Ru₃Ti₂P₂ (R3m, No. 160) was studied in DFT-r2SCAN (remark: without LO-TO splitting), where its highest-frequency Γ mode without LO–TO splitting equals 329 cm^-1.
Within DFT-PBEsol, Ti₂BaP₂ (I4/mmm, No. 139) (remark: without LO-TO splitting) is found to have a highest-frequency Γ mode without LO–TO splitting of 379 cm^-1.
LiCuGa2Se2S2 (C2) (-2.4% biaxial strain in the (010) plane) was studied in PET-OMat-S+D3(BJ) (machine-learned potential) (remark: without LO-TO splitting), where its highest-frequency Γ mode without LO–TO splitting equals 461 cm^-1.
Ga₃Pd₂ (P3̄m1, No. 164) was studied in optB88-vdW (remark: doubtful: the pseudopotential, basis or grid may have caused an error; without LO-TO splitting), where its highest-frequency Γ mode without LO–TO splitting equals 216 cm^-1.
AlLaF₆ (Fm3̄m, No. 225) was studied in DFT-HSE06 (remark: without LO-TO splitting), where its highest-frequency Γ mode without LO–TO splitting equals 631 cm^-1.
Within DFT-PBEsol, GaPt₅P (P4/mmm, No. 123) (-1.5% uniaxial strain parallel to [110]) (remark: without LO-TO splitting) is found to have a highest-frequency Γ mode without LO–TO splitting of 368 cm^-1.
Within SevenNet-0 (machine-learned potential), NiVBaP₂ (I4̄m2, No. 119) (remark: without LO-TO splitting) is found to have a highest-frequency Γ mode without LO–TO splitting of 322 cm^-1.
Within MACE-MPA-0 (machine-learned potential), InAlLa₂Ca₄O₂ (I4/mmm, No. 139) (remark: without LO-TO splitting) is found to have a highest-frequency Γ mode without LO–TO splitting of 267 cm^-1.
Within DFT-PBEsol, CdZn2Te3 (Cc) (+1.5% biaxial strain in the (001) plane, other dimensions held) (remark: without LO-TO splitting) is found to have a highest-frequency Γ mode without LO–TO splitting of 172 cm^-1.
Within GFN1-xTB (tight binding), boron nitride (P6̄m2, No. 187) (-4.5% uniaxial strain parallel to [11̄00]) (remark: without LO-TO splitting) is found to have a highest-frequency Γ mode without LO–TO splitting of 1379 cm^-1. Experimentally, unstrained BN (hexagonal, AA' stacking, P63/mmc) has a highest zone-centre phonon of 1367 cm⁻¹ (infrared spectroscopy).
C₂HgN₂S₂ (P2₁/c, No. 14) was studied in r²SCAN+D3(BJ) (remark: without LO-TO splitting), where its highest-frequency Γ mode without LO–TO splitting equals 2191 cm^-1. Experimentally, C2HgN2S2 (C2/m) has a highest zone-centre phonon of 2112 cm⁻¹ (Raman spectroscopy).
AtCl₃ (Cmc2₁, No. 36) (strained +1.8% in shear between [100] and [001]) was studied in PET-MAD-S 1.6+D3(BJ) (machine-learned potential) (remark: doubtful: it relaxed to a cell whose proportions differ from the given one's by over 8%; without LO-TO splitting), where its highest-frequency Γ mode without LO–TO splitting equals 304 cm^-1.